Relaxed structures from a DFT study of Ir on Sr's site in SrTiO3 (Pm-3m)

They can include metastable forms and reference structures, such as a clean host or a free molecule. Learned potentials proposed many of the starting structures, and made any amorphous part.

A periodic cell (IrO36Sr11Ti12, charge +4, net moment 1 μB), relaxed in DD-RSH-CAM with forces of up to 0.14 eV/Å left:
60
Lattice="3.9067 7.8133 3.9067 3.9067 3.9067 -7.8133 -3.9067 7.8133 -3.9067" pbc="T T T"
O 1.609 11.672 -9.835
O 1.879 7.853 -9.697
Ti 2.068 13.761 -9.588
O -1.742 9.799 -7.852
O 1.727 9.801 -7.845
O 2.156 13.662 -7.783
O 2.476 5.669 -7.748
Sr -0.017 7.787 -7.727
Sr 3.985 11.702 -7.706
Sr 0.017 11.75 -7.645
O 3.901 18.58 -7.619
Ir 3.913 4.543 -7.052
O 3.865 9.727 -5.982
O 2.301 3.855 -5.929
O 1.912 7.757 -5.88
Ti -1.971 9.778 -5.944
Ti 1.957 9.795 -5.834
Ti 5.873 9.817 -5.771
O 1.972 11.713 -5.829
O 2.169 15.719 -5.85
Ti 1.812 5.928 -5.7
O -0.05 9.766 -5.657
Ti 2.078 13.661 -5.734
O 3.919 5.822 -5.628
O 3.972 13.629 -5.635
Sr -0.026 3.906 -3.871
O -1.75 5.74 -3.898
O 1.805 5.82 -3.881
Sr -0.074 7.842 -3.911
Sr 3.856 7.817 -3.884
O -2.449 9.546 -3.851
O 2.07 9.715 -3.896
O 5.62 9.666 -3.908
Sr 3.89 11.706 -3.907
Sr 0.047 11.772 -3.893
O 1.884 13.67 -3.917
O -0.036 9.662 -2.112
O 3.956 13.54 -2.098
O 3.94 5.895 -2.025
Ti 5.671 9.72 -1.953
Ti 1.897 9.781 -1.983
O -1.954 11.645 -1.978
O 1.927 11.633 -1.97
O 2.018 15.568 -2.014
O 1.937 3.862 -1.876
Ti -1.747 5.818 -1.898
O 1.997 7.798 -1.926
O -0.002 13.548 -1.946
Ti 1.872 13.723 -1.856
O -0.019 5.941 -1.779
Ti 2.081 5.908 -1.848
O 3.927 9.787 -1.785
Sr 0.067 3.953 0.045
O 2.037 5.838 0.005
O 1.787 9.769 0.024
Sr 0.068 11.725 0.005
Sr 3.908 7.74 0.086
O 3.903 9.784 1.658
O 1.922 7.775 1.9
Ti 2.04 9.708 1.872

A periodic cell (IrO36Sr11Ti12, charge +3), relaxed in DD-RSH-CAM with forces of up to 0.12 eV/Å left:
60
Lattice="3.9067 7.8133 3.9067 3.9067 3.9067 -7.8133 -3.9067 7.8133 -3.9067" pbc="T T T"
Ti 1.857 9.83 -9.823
Ti 1.872 13.622 -9.77
O 1.904 11.727 -9.688
Sr 3.834 11.728 -7.877
Sr 3.862 7.766 -7.844
O 1.983 9.764 -7.776
Sr -0.012 11.693 -7.828
O 1.97 13.68 -7.785
Sr 3.866 15.691 -7.841
O 2.474 3.905 -6.345
Ti 5.728 13.804 -5.951
O 1.821 7.748 -5.905
O -1.64 7.823 -5.882
O 3.914 9.574 -5.864
Ti 5.742 9.628 -5.937
Ti 1.917 9.797 -5.923
O 0.009 9.896 -5.877
O 0.01 13.53 -5.896
Ti 1.86 13.645 -5.902
O 1.801 15.689 -5.92
Ti 1.955 5.927 -5.838
O 3.971 6.097 -5.817
O 2.084 11.722 -5.849
O 5.641 11.72 -5.756
O 3.905 13.855 -5.839
O 3.971 17.371 -5.793
Ti -1.906 9.713 -5.731
Ir 6.897 11.717 -4.326
O 1.974 5.689 -3.979
O 1.896 2.041 -3.932
O -1.833 5.826 -3.87
Sr 3.83 7.791 -3.867
O -1.815 9.802 -3.865
O 1.948 9.761 -3.902
O 5.927 9.948 -3.947
Sr 0.018 11.685 -3.942
Sr 3.743 11.737 -3.882
O 5.925 13.49 -3.94
O 1.848 13.719 -3.853
Sr 3.855 15.665 -3.911
Sr -0.016 7.827 -3.845
O 2.091 7.789 -1.99
Ti 1.877 9.784 -1.998
O 3.966 9.999 -1.993
O 3.949 13.47 -1.988
O 1.756 3.836 -1.899
O -1.744 3.861 -1.909
Ti 1.886 5.832 -1.943
O 0.068 5.971 -1.92
O 0.057 9.65 -1.889
Ti 5.797 9.704 -1.899
O -1.727 11.767 -1.915
O 1.756 11.779 -1.942
Ti 2.01 13.753 -1.912
O -0.065 14.242 -1.614
O 2.046 5.873 0.032
Sr 3.879 7.802 0.008
O 2.053 9.739 0.041
Sr 3.847 11.762 0.001
O 3.852 9.209 2.299

A periodic cell (IrO36Sr11Ti12, charge +2, net moment 1 μB), relaxed in DD-RSH-CAM with forces of up to 0.12 eV/Å left:
60
Lattice="3.9067 7.8133 3.9067 3.9067 3.9067 -7.8133 -3.9067 7.8133 -3.9067" pbc="T T T"
O 1.98 7.794 -9.671
Ti 2.057 13.798 -9.659
O 2.006 9.947 -7.911
Sr -0.004 11.75 -7.918
O 1.768 13.525 -7.897
Sr 3.893 7.923 -7.809
Sr 3.926 11.711 -7.781
Sr 3.9 15.644 -7.759
O 3.872 5.718 -6.328
O 1.967 7.796 -6.008
O -0.045 9.739 -6.024
Ti -1.859 9.88 -6.019
O 3.867 13.679 -6.018
O 1.902 15.589 -5.998
Ti 1.861 5.882 -5.913
O -0.061 5.914 -5.762
O 5.794 7.794 -5.778
Ti 2.001 9.821 -5.846
O 3.865 9.776 -5.846
O 1.919 11.721 -5.777
Ti 5.765 13.637 -5.781
Ti 1.91 13.733 -5.793
O 3.848 17.499 -5.77
O -2.124 7.821 -5.447
O 2.088 5.951 -3.996
O 1.845 9.689 -3.955
Sr 0.086 7.82 -3.918
Sr 3.881 7.878 -3.887
Ir -3.182 8.571 -3.925
O 5.845 9.804 -3.934
O -1.823 9.906 -3.931
Sr 3.862 11.705 -3.901
Sr 0.054 11.776 -3.921
O 5.523 13.607 -3.937
O 1.989 13.82 -3.909
Sr 3.919 15.636 -3.947
O -2.12 7.812 -2.42
O 1.896 3.894 -2.116
O -0.032 5.913 -2.086
O 3.859 9.749 -2.061
Ti 5.907 9.838 -2.064
O 1.932 11.711 -2.085
O -0.045 13.6 -2.071
Ti -1.956 5.802 -1.98
Ti 1.962 5.914 -1.955
O 3.871 5.846 -1.89
O 1.935 7.812 -1.916
Ti 2.027 9.776 -1.903
Ti 1.899 13.614 -1.851
O -0.033 9.754 -1.826
O 5.755 11.687 -1.85
O -0.026 1.828 -1.522
O 1.869 5.783 -0.051
Sr 3.874 7.804 0.012
O 5.677 9.602 0.03
O 2.098 9.838 0.008
Sr 3.896 11.759 -0.039
O 1.874 13.384 -0.024
O 1.879 7.798 1.819
Ti 2.002 5.939 1.974

A periodic cell (IrO36Sr11Ti12, charge +1), relaxed in DD-RSH-CAM with forces of up to 0.15 eV/Å left:
60
Lattice="3.9067 7.8133 3.9067 3.9067 3.9067 -7.8133 -3.9067 7.8133 -3.9067" pbc="T T T"
O 2.024 11.691 -9.667
O 0.027 9.686 -9.642
Sr 0.003 11.694 -7.854
O 1.79 13.743 -7.854
Ir 3.173 4.65 -7.823
O 2.056 9.666 -7.799
O 3.924 5.741 -6.22
O 0.032 9.752 -5.98
O 1.956 11.712 -5.954
O 3.931 13.644 -6.026
Ti 1.966 9.793 -5.921
Ti 1.893 13.665 -5.874
Ti 5.864 9.726 -5.782
Ti -1.908 9.75 -5.811
O 3.939 9.814 -5.788
O 0.021 13.663 -5.755
O 1.961 15.608 -5.756
O 0.053 5.817 -5.736
Ti 1.887 5.928 -5.744
O 2.012 7.793 -5.737
O 5.988 11.712 -5.515
O 1.843 2.079 -3.911
Sr -0.033 3.938 -3.906
O 2.11 5.709 -3.94
O -1.976 5.888 -3.905
Sr -0.017 7.819 -3.891
Sr 3.906 7.833 -3.866
O 5.895 9.501 -3.908
O -1.67 9.723 -3.911
O 1.884 9.848 -3.894
Sr 0.015 11.721 -3.912
Sr 3.855 11.726 -3.903
O 2.066 13.58 -3.913
O 5.71 13.818 -3.915
Sr 3.862 15.652 -3.919
O 5.996 11.713 -2.3
O 1.98 7.798 -2.072
O 0.027 13.597 -2.06
O 2.037 15.605 -2.084
Ti -2.012 5.923 -2.036
O 0.043 5.856 -2.035
Ti -1.923 9.747 -2.011
Ti 5.87 9.728 -1.983
Ti 1.968 9.779 -2.019
O 3.944 9.794 -2.043
Ti 1.927 5.864 -1.877
O 1.979 11.69 -1.856
Ti 1.884 13.708 -1.939
O 1.942 3.893 -1.845
O 0.025 9.76 -1.817
O 0.025 1.827 -1.616
Sr -0.039 7.796 -0.051
Sr 0.005 3.955 -0.019
O 1.894 6.008 0.019
Sr 3.933 7.802 0.036
O 2.124 9.607 0.029
Sr -0.018 11.731 -0.049
O 1.926 3.884 1.84
Ti 1.874 9.835 1.824
O 2.009 11.677 1.827

A periodic cell (IrO36Sr11Ti12, net moment 1 μB), relaxed in DD-RSH-CAM:
60
Lattice="3.9067 7.8133 3.9067 3.9067 3.9067 -7.8133 -3.9067 7.8133 -3.9067" pbc="T T T"
Ti 1.876 9.813 -9.838
Ti 1.862 13.616 -9.812
O 0.076 9.679 -9.653
O 2.023 11.721 -9.682
O 2.182 5.982 -7.808
O 2.036 9.729 -7.783
O -1.911 9.769 -7.821
Sr -0.024 11.695 -7.821
Sr 3.867 11.714 -7.83
O 2.031 13.708 -7.778
O 0.104 5.834 -5.927
Ti 1.939 5.912 -5.857
O -1.876 7.811 -5.916
Ti 1.888 9.74 -5.925
O 0.044 9.752 -5.884
O 1.938 11.726 -5.884
O 0.031 13.71 -5.88
Ti 1.892 13.664 -5.904
O 2.114 3.911 -5.81
O 1.991 7.822 -5.811
Ti -2.04 9.724 -5.841
O 3.968 9.811 -5.78
O 3.985 13.645 -5.791
O 1.994 15.627 -5.828
O 3.969 5.942 -5.718
O -1.858 5.844 -3.91
O 1.944 5.869 -3.899
Sr -0.066 7.822 -3.924
Sr 3.863 7.825 -3.901
O 6.066 9.699 -3.887
O -1.891 9.805 -3.899
O 1.926 9.771 -3.885
Sr -0.066 11.701 -3.939
Sr 3.472 11.724 -3.906
Ir 6.3 11.743 -3.864
O 1.949 13.67 -3.908
Sr 3.86 15.597 -3.913
O 0.066 2.056 -2.062
Ti 1.896 5.845 -1.996
Ti 1.867 9.744 -1.976
O 3.988 9.785 -1.98
O -1.931 11.736 -1.965
O 0.046 13.586 -2.035
O 2.025 3.932 -1.933
O 0.044 5.856 -1.939
O 1.984 7.822 -1.948
Ti 5.844 9.687 -1.9
O 0.028 9.77 -1.935
O 1.986 11.704 -1.905
Ti 1.838 13.716 -1.939
Sr 0.005 3.906 -0.058
O 1.96 5.892 0.028
Sr 3.877 7.791 0.013
O 1.969 9.723 0.017
Sr -0.013 11.73 -0.045
Sr 3.874 11.732 -0.044
Ti 1.918 5.776 1.908
Ti 1.937 9.854 1.891
O 1.995 11.714 1.904
O 2.122 7.818 2.005

A periodic cell (IrO36Sr11Ti12, charge -1), relaxed in DD-RSH-CAM with forces of up to 0.22 eV/Å left:
60
Lattice="3.9067 7.8133 3.9067 3.9067 3.9067 -7.8133 -3.9067 7.8133 -3.9067" pbc="T T T"
Ti 1.884 9.795 -9.818
Ti 1.87 13.629 -9.811
O 0.075 9.668 -9.659
O 2.028 11.72 -9.688
O 2.161 5.993 -7.817
O 2.032 9.736 -7.793
Sr 0.002 11.698 -7.809
Sr 3.872 11.709 -7.81
O 2.035 13.698 -7.789
Ti 1.943 5.841 -5.878
O -1.865 7.808 -5.898
Ti 1.893 9.721 -5.907
O 0.041 9.754 -5.889
O 1.928 11.728 -5.893
Ti 1.903 13.69 -5.9
O 1.986 15.627 -5.852
O 1.983 7.824 -5.838
Ti -2.025 9.726 -5.848
O 3.969 9.814 -5.797
O 3.98 13.64 -5.8
O 2.15 3.905 -5.714
O 3.971 5.956 -5.726
O -1.855 5.832 -3.907
O 1.932 5.899 -3.895
Sr -0.049 7.81 -3.922
Sr 3.864 7.828 -3.919
O 1.923 9.746 -3.891
O 6.046 9.691 -3.894
O -1.883 9.82 -3.903
Sr -0.069 11.713 -3.925
Sr 3.435 11.725 -3.909
Ir 6.178 11.748 -3.866
O 1.935 13.693 -3.911
Sr 3.859 15.6 -3.922
O 1.982 17.545 -3.907
O 0.068 2.054 -2.057
O 2.027 3.924 -1.964
Ti 1.909 5.845 -1.99
O 3.937 5.901 -1.988
O 3.983 9.796 -1.979
O -1.919 11.737 -1.964
O 0.052 13.594 -2.022
O 3.996 13.631 -2.017
O 0.046 5.858 -1.935
O 1.99 7.825 -1.929
Ti 1.877 9.749 -1.946
O 0.031 9.762 -1.936
Ti 5.856 9.753 -1.929
O 1.962 11.709 -1.916
Ti 1.853 13.724 -1.918
Sr 0.01 3.911 -0.033
O 1.97 5.852 0.01
Sr 3.896 7.804 0.001
O 1.963 9.757 0.003
Sr -0.01 11.727 -0.022
Sr 3.864 11.725 -0.023
Ti 1.938 5.827 1.93
O 2.142 7.817 1.892
Ti 1.954 9.795 1.931
O 1.998 11.712 1.914

A periodic cell (IrO36Sr11Ti12, charge +5, net moment 2 μB), relaxed in DD-RSH-CAM with forces of up to 0.18 eV/Å left:
60
Lattice="3.9067 7.8133 3.9067 3.9067 3.9067 -7.8133 -3.9067 7.8133 -3.9067" pbc="T T T"
O 1.442 11.568 -9.838
O 1.883 7.842 -9.682
Ti 2.039 13.827 -9.58
Sr 0.001 7.792 -7.752
O -1.767 9.784 -7.832
O 1.756 9.787 -7.817
O 2.128 13.666 -7.779
O 2.464 5.637 -7.726
Sr 3.943 11.728 -7.73
Sr 0.007 11.764 -7.639
Ir 3.925 4.55 -7.036
O 2.49 3.757 -5.928
O -1.788 7.723 -5.908
O 3.891 9.679 -5.949
Ti -2.005 9.781 -5.945
O 5.761 11.68 -5.924
O 0.024 13.682 -5.902
O 1.845 7.761 -5.845
Ti 1.865 9.814 -5.829
Ti 5.709 9.809 -5.78
O 1.992 11.701 -5.823
O 2.131 15.704 -5.829
Ti 1.886 5.977 -5.671
O -0.021 9.795 -5.651
Ti 2.073 13.67 -5.731
O 3.92 5.959 -5.619
O 3.958 13.648 -5.638
O -1.769 5.727 -3.898
O 1.825 5.798 -3.875
Sr -0.064 7.853 -3.868
O 2.045 9.72 -3.885
O 5.682 9.667 -3.891
Sr 0.036 11.743 -3.933
Sr 3.874 11.695 -3.911
O 1.896 13.644 -3.9
Sr -0.01 3.893 -3.834
Sr 3.851 7.827 -3.822
O -2.418 9.529 -3.827
O -0.062 9.608 -2.079
O 3.987 13.464 -2.087
Ti 1.88 9.799 -1.975
O 1.853 11.643 -1.971
O -1.851 11.69 -1.969
O 0.025 13.612 -1.996
O 1.92 3.825 -1.857
Ti -1.757 5.787 -1.886
O 2.014 7.789 -1.908
Ti 5.676 9.709 -1.949
Ti 2.082 13.713 -1.863
Ti 2.075 5.925 -1.823
O -0.024 5.954 -1.783
O 3.923 9.842 -1.802
O 0.005 14.913 -0.326
Sr 0.047 3.925 0.038
O 2.037 5.819 0.024
O 1.794 9.776 0.031
Sr 0.07 11.737 0.003
Sr 3.92 7.736 0.093
O 3.904 9.753 1.688
Ti 2.02 9.671 1.872

A periodic cell (IrO36Sr11Ti12, charge +5, net moment 4 μB), relaxed in DD-RSH-CAM:
60
Lattice="3.9067 7.8133 3.9067 3.9067 3.9067 -7.8133 -3.9067 7.8133 -3.9067" pbc="T T T"
O 1.435 11.548 -9.859
O 1.882 7.842 -9.68
Ti 2.035 13.823 -9.579
O -1.763 9.789 -7.83
O 1.761 9.786 -7.812
O 2.127 13.656 -7.776
O 2.455 5.654 -7.725
Sr 0.002 7.791 -7.748
Sr 3.94 11.726 -7.73
Sr 0.009 11.763 -7.65
Ir 3.921 4.559 -7.042
O 2.495 3.741 -5.947
O -1.78 7.723 -5.914
O 3.892 9.674 -5.931
Ti -2.006 9.788 -5.945
O 5.752 11.684 -5.927
O 0.027 13.678 -5.896
O 1.847 7.757 -5.839
Ti 1.862 9.813 -5.825
Ti 5.713 9.81 -5.773
O 1.992 11.697 -5.817
O 2.128 15.694 -5.824
Ti 1.887 5.974 -5.671
Ti 2.067 13.668 -5.726
O 3.92 5.94 -5.608
O -0.018 9.797 -5.65
O 3.957 13.649 -5.63
O -1.785 5.732 -3.891
O 1.829 5.789 -3.87
Sr -0.065 7.856 -3.872
O 2.045 9.713 -3.878
O 5.71 9.665 -3.884
Sr 0.035 11.745 -3.929
Sr 3.872 11.694 -3.908
O 1.893 13.64 -3.894
Sr -0.017 3.89 -3.84
Sr 3.853 7.823 -3.823
O -2.412 9.544 -3.822
O -0.06 9.609 -2.076
O 3.986 13.456 -2.076
Ti 1.882 9.796 -1.978
O 1.86 11.637 -1.967
O -1.858 11.685 -1.963
O 1.923 3.826 -1.855
Ti -1.758 5.784 -1.886
O 2.017 7.784 -1.906
Ti 5.678 9.703 -1.946
O 0.025 13.573 -1.94
Ti 2.075 13.713 -1.856
Ti 2.072 5.926 -1.824
O -0.023 5.951 -1.789
O 3.926 9.836 -1.808
O 0.012 15.069 -0.498
Sr 0.046 3.931 0.041
O 2.042 5.817 0.03
O 1.797 9.773 0.034
Sr 0.069 11.727 0.014
Sr 3.918 7.727 0.101
O 3.905 9.755 1.686
Ti 2.007 9.677 1.871

A periodic cell (IrO36Sr11Ti12, charge +5, net moment 4 μB), relaxed in HSE06:
60
Lattice="3.9067 7.8133 3.9067 3.9067 3.9067 -7.8133 -3.9067 7.8133 -3.9067" pbc="T T T"
O 1.434 11.554 -9.864
O 1.871 7.842 -9.674
Ti 2.04 13.815 -9.583
Sr 3.951 7.836 -7.767
O -1.734 9.796 -7.829
O 1.746 9.794 -7.809
O 2.136 13.653 -7.779
O 2.456 5.65 -7.739
Sr 0.007 7.786 -7.745
Sr 3.937 11.723 -7.73
Sr 0.011 11.77 -7.651
Ir 3.92 4.556 -7.056
O 2.49 3.751 -5.955
O -1.772 7.729 -5.917
O 3.897 9.664 -5.941
Ti -2.005 9.796 -5.942
O 5.744 11.686 -5.932
O 0.033 13.682 -5.91
O 1.844 7.754 -5.846
Ti 1.859 9.819 -5.825
Ti 5.723 9.818 -5.764
O 2 11.698 -5.815
O 2.138 15.694 -5.823
Ti 1.875 5.967 -5.675
Ti 2.068 13.672 -5.717
O 3.919 5.944 -5.613
O -0.016 9.798 -5.627
O 3.957 13.65 -5.617
O -1.781 5.724 -3.886
O 1.818 5.782 -3.871
Sr -0.061 7.842 -3.874
O 2.067 9.707 -3.875
O 5.704 9.655 -3.879
Sr 0.031 11.746 -3.92
Sr 3.879 11.689 -3.907
O 1.876 13.643 -3.892
Sr -0.017 3.893 -3.842
Sr 3.857 7.821 -3.829
O -2.416 9.539 -3.837
O -0.059 9.591 -2.092
O 3.978 13.443 -2.084
Ti 1.881 9.8 -1.981
O 1.854 11.637 -1.973
O -1.851 11.679 -1.97
O 1.924 3.832 -1.85
Ti -1.766 5.787 -1.882
O 2.021 7.783 -1.903
Ti 5.689 9.705 -1.938
O 0.021 13.579 -1.934
Ti 2.079 5.927 -1.82
O -0.027 5.951 -1.777
O 3.933 9.836 -1.785
Ti 2.052 13.727 -1.845
O 0.011 15.046 -0.507
O 2.052 5.815 0.031
O 1.782 9.779 0.036
Sr 0.058 11.741 0.01
Sr 3.916 7.733 0.106
O 3.907 9.76 1.677
Ti 2.004 9.685 1.872

A periodic cell (IrO36Sr11Ti12, charge +1), relaxed in HSE06 with forces of up to 0.17 eV/Å left:
60
Lattice="3.9067 7.8133 3.9067 3.9067 3.9067 -7.8133 -3.9067 7.8133 -3.9067" pbc="T T T"
O 1.977 7.787 -9.63
O -0.046 9.679 -9.633
Ti 2.034 13.749 -9.637
Sr 0.002 11.734 -7.888
Sr 0.04 7.801 -7.831
Sr 3.912 7.863 -7.799
O 2.028 9.94 -7.847
O 1.781 13.514 -7.839
Sr 3.923 15.622 -7.761
O 3.883 5.72 -6.205
O 1.972 7.805 -5.977
O -0.041 9.726 -6.009
Ti -1.88 9.833 -5.989
O 3.873 13.667 -5.986
O 1.91 15.588 -5.975
Ti 1.929 5.85 -5.896
Ti 2.012 9.791 -5.886
O 3.87 9.763 -5.794
O -0.024 13.645 -5.759
Ti 1.942 13.706 -5.785
Ti 5.836 13.65 -5.796
O -0.053 5.896 -5.734
O 5.788 7.772 -5.739
O 1.924 11.716 -5.724
O -2.098 7.805 -5.509
O 2.097 5.951 -3.956
Sr 0.068 7.81 -3.911
Sr 3.892 7.855 -3.875
Ir -3.168 8.562 -3.902
O 1.829 9.671 -3.897
O 5.877 9.802 -3.905
O -1.789 9.914 -3.909
Sr 0.051 11.737 -3.901
Sr 3.895 11.701 -3.896
O 5.565 13.601 -3.899
O 2.013 13.821 -3.871
O -2.091 7.8 -2.303
O 1.893 3.88 -2.105
O -0.028 5.896 -2.06
O 1.938 11.703 -2.057
O -0.039 13.577 -2.065
Ti -1.941 5.832 -2.001
O 3.865 9.736 -2.047
Ti 5.922 9.809 -2.021
Ti 1.973 5.89 -1.92
O 1.939 7.797 -1.865
Ti 2.021 9.766 -1.946
Ti 1.94 13.641 -1.869
O -0.03 9.74 -1.778
O 5.76 11.68 -1.82
O -0.018 1.826 -1.594
O 1.856 5.741 -0.023
Sr 0.041 7.806 0.04
Sr 3.887 7.803 0.046
O 5.692 9.597 0.024
Sr 3.899 11.741 -0.024
O 1.882 13.397 0.013
O 2.105 9.839 0.054
O 1.88 7.775 1.837
Ti 2.024 5.92 2.013

A periodic cell (IrO36Sr11Ti12, charge +1), relaxed in DD-RSH-CAM with forces of up to 0.17 eV/Å left:
60
Lattice="3.9067 7.8133 3.9067 3.9067 3.9067 -7.8133 -3.9067 7.8133 -3.9067" pbc="T T T"
O 1.975 7.787 -9.643
Ti 2.038 13.753 -9.642
Sr 0.005 11.738 -7.895
Sr 0.038 7.8 -7.835
Sr 3.912 7.868 -7.8
O 2.017 9.926 -7.849
O 1.795 13.529 -7.844
Sr 3.926 15.621 -7.755
O 3.887 5.723 -6.203
O 1.972 7.805 -5.965
O -0.039 9.73 -5.995
Ti -1.877 9.838 -5.985
O 3.874 13.667 -5.971
O 1.914 15.588 -5.958
Ti 1.921 5.844 -5.903
Ti 2.006 9.787 -5.887
O 5.796 7.772 -5.751
O 3.868 9.763 -5.809
O -0.021 13.649 -5.771
Ti 5.833 13.644 -5.793
Ti 1.937 13.701 -5.786
O -0.053 5.893 -5.745
O 1.927 11.717 -5.738
O 3.86 17.493 -5.742
O -2.093 7.808 -5.51
O 2.085 5.939 -3.954
Sr 0.071 7.808 -3.914
Sr 3.891 7.857 -3.874
Ir -3.167 8.561 -3.901
O 1.845 9.682 -3.897
O 5.857 9.783 -3.905
O -1.795 9.909 -3.908
Sr 0.053 11.746 -3.9
Sr 3.893 11.702 -3.895
O 5.575 13.612 -3.899
O 1.999 13.805 -3.872
O -2.087 7.804 -2.3
O 1.901 3.881 -2.091
Ti -1.948 5.829 -2.003
O -0.027 5.895 -2.048
O 3.865 9.737 -2.033
Ti 5.913 9.801 -2.023
O 1.938 11.703 -2.042
O -0.039 13.58 -2.048
Ti 1.969 5.89 -1.928
O 1.942 7.798 -1.879
Ti 2.017 9.765 -1.943
Ti 1.931 13.64 -1.865
O -0.028 9.742 -1.791
O 5.763 11.68 -1.832
O -0.014 1.829 -1.594
O 1.87 5.757 -0.023
Sr 0.044 7.802 0.044
Sr 3.889 7.806 0.045
O 5.706 9.613 0.031
Sr 3.899 11.741 -0.028
O 1.895 13.404 0.012
O 2.094 9.824 0.056
O 1.879 7.775 1.853
Ti 2.017 5.916 2.012

A periodic cell (IrO36Sr11Ti12, charge +4, atomic moments summing to 0.9 μB), relaxed in r2SCAN with forces of up to 0.14 eV/Å left:
60
Lattice="3.9067 7.8133 3.9067 3.9067 3.9067 -7.8133 -3.9067 7.8133 -3.9067" pbc="T T T"
O -0.188 11.726 -10.685
Ti 1.869 9.816 -9.81
Ti 1.89 13.643 -9.775
O 1.922 11.722 -9.633
O 1.982 9.745 -7.769
Sr 0.013 11.696 -7.801
O 1.941 13.68 -7.772
O -1.66 7.82 -5.872
O 1.715 7.782 -5.875
Ti 5.718 9.625 -5.924
Ti 1.901 9.801 -5.905
O -0.014 9.94 -5.883
O 2.086 11.711 -5.854
O 5.648 11.709 -5.865
O -0.039 13.501 -5.876
Ti 1.859 13.599 -5.888
Ti 5.706 13.792 -5.938
O 1.728 15.639 -5.902
Ti 1.952 6.02 -5.833
O 3.904 6.158 -5.786
O 3.883 9.551 -5.799
Ti -1.918 9.715 -5.791
O 3.87 13.851 -5.804
O 3.889 17.332 -5.743
Ir 7.067 11.708 -4.518
O 1.953 5.641 -3.986
O 1.882 2.057 -3.928
O -1.892 5.799 -3.864
Sr 3.822 7.784 -3.854
O -1.879 9.815 -3.861
O 1.912 9.759 -3.905
O 5.925 10.086 -3.864
Sr -0.024 11.688 -3.914
Sr 3.766 11.712 -3.918
O 5.922 13.345 -3.867
O 1.846 13.704 -3.872
Sr 3.855 15.636 -3.896
Sr -0.077 7.834 -3.827
Ti 1.874 5.794 -1.969
O 2.064 7.789 -1.981
Ti 1.889 9.774 -2.002
O 3.944 10.009 -1.994
O 1.732 11.768 -1.958
O 3.95 13.411 -1.996
O 1.718 3.848 -1.91
O -1.782 3.861 -1.855
O 0.006 5.962 -1.944
Ti 5.809 9.592 -1.899
O 0.007 9.661 -1.894
O -1.742 11.756 -1.853
Ti 2.022 13.702 -1.941
O -0.041 14.145 -1.733
Sr -0.041 7.812 -0.07
Sr -0.026 3.872 -0.035
O 1.976 5.832 0.037
Sr 3.838 7.769 -0.045
O 2.005 9.772 0.041
Sr -0.017 11.749 -0.028
Sr 3.83 11.73 0.022
O 3.865 9.282 2.163

A periodic cell (IrO36Sr11Ti12, charge +2, atomic moments summing to 0.9 μB), relaxed in r2SCAN:
60
Lattice="3.9067 7.8133 3.9067 3.9067 3.9067 -7.8133 -3.9067 7.8133 -3.9067" pbc="T T T"
Ti 1.895 9.809 -9.804
O 1.891 11.706 -9.802
Ti 1.912 13.604 -9.789
O 2.124 7.754 -9.573
O 2.134 15.648 -9.564
Sr 3.838 11.716 -7.858
Sr 3.896 7.742 -7.802
O 1.988 9.848 -7.784
Sr 0.023 11.716 -7.792
O 1.986 13.556 -7.776
Sr 3.895 15.679 -7.8
O 1.839 7.744 -6.022
O 5.706 11.696 -5.991
O 1.843 15.638 -6.007
Ti 5.765 9.615 -5.935
Ti 1.924 9.749 -5.905
O 0.005 9.878 -5.87
O -0.017 13.54 -5.865
Ti 1.893 13.684 -5.886
Ti 5.76 13.781 -5.941
Ti 1.983 5.817 -5.804
O 3.934 6.013 -5.765
O -1.661 7.79 -5.751
O 3.923 9.587 -5.797
Ti -1.92 9.731 -5.81
O 2.075 11.692 -5.757
O 3.923 13.796 -5.783
O 3.922 17.408 -5.757
O 2.04 3.884 -5.545
Ir 7.08 11.689 -4.614
O 1.921 5.97 -3.879
Sr -0.001 7.81 -3.86
Sr 3.843 7.781 -3.851
O 1.924 9.635 -3.899
O -1.879 9.915 -3.857
O 5.991 10.16 -3.88
Sr 0.033 11.691 -3.947
Sr 3.806 11.713 -3.887
O 6.005 13.23 -3.879
O 1.88 13.765 -3.872
Sr 3.855 15.641 -3.886
O 1.878 17.41 -3.854
O 1.766 3.834 -2.04
Ti 1.888 5.854 -1.96
Ti 1.907 9.787 -1.995
O 3.915 9.86 -2.001
O 1.78 11.729 -2.036
O 3.936 13.504 -2.005
O 0.003 5.943 -1.896
O 0.012 9.646 -1.896
Ti 5.858 9.817 -1.864
Ti 2.018 13.732 -1.934
O 2.034 7.784 -1.806
O 0.002 14.065 -1.795
Sr 3.905 7.804 -0.075
O 1.991 5.68 0.038
O 2.009 9.888 0.039
Sr 3.908 11.739 -0.028
O 2.03 13.5 0.041
O 3.912 9.325 2.126
